{"formula": "Be3Hg2Se5", "sg": "R3m, no. 160", "xc": "DFT-HSE06", "computed energy band gap [eV]": 0.78}
{"formula": "ordered Zr0.5Ti0.5O2", "sg": "P-421m, no. 113", "case": "+1% uniaxial strain along [001]", "observed": "unstrained Zr0.5Ti0.5O2 (alloy, Pbcn): band gap = 3.65 eV (diffuse reflectance at room temperature)", "xc": "RS-DDH", "computed energy band gap [eV]": 3.85}